ordered Ba0.75Ca0.25S (Cmmm, #65)
functional: HSE06
calculated smallest direct gap: 3.124 eV

LaAl2GaN4 (Pmm2, #25)
functional: optB86b-vdW
calculated smallest direct gap: 1.624 eV

ordered Ga0.5Al0.5BN2 (R3m, #160), under 10 GPa
functional: PBEsol
calculated smallest direct gap: 3.619 eV

LiTiPtGa (F-43m)
functional: HSE06
calculated smallest direct gap: 2.211 eV
hole mass (harmonic mean over directions): 0.890 m_e

chalcopyrite ZnSiAs2 (I-42d), at 2 GPa
functional: M11-L
calculated smallest direct gap: 1.817 eV
measured: ZnSiAs2 (chalcopyrite, I-42d) at ambient pressure: smallest direct gap = 2.13 eV (298 K)

Ca2MgH6 (P-3m1, #164)
functional: HSE06
calculated smallest direct gap: 3.692 eV

Cd4Hg2S4TeSe (P1, #1), (001)-plane biaxial strain: +3%
functional: HSE06
calculated smallest direct gap: 0.997 eV

Cs2InCl5 (I4mm)
functional: AM05
calculated smallest direct gap: 3.640 eV

RbZnSb (P-6m2), on the lattice of KZnSb
functional: HSE06
calculated smallest direct gap: 1.326 eV

hexagonal BN
functional: HSE06
calculated smallest direct gap: 5.988 eV
measured: BN (hexagonal (h-BN), P63/mmc): smallest direct gap = 6.45 eV (film, doped, 300 K, photocurrent excitation spectroscopy)

m-GaTe, +3% uniaxial deformation along [010]
functional: HSEsol
calculated smallest direct gap: 1.345 eV
measured: unstrained GaTe (layered, C2/m): band gap = 1.8 eV (0 K)

Ba2CdB2O6 (C2/m, #12)
functional: RS-DDH
calculated smallest direct gap: 6.191 eV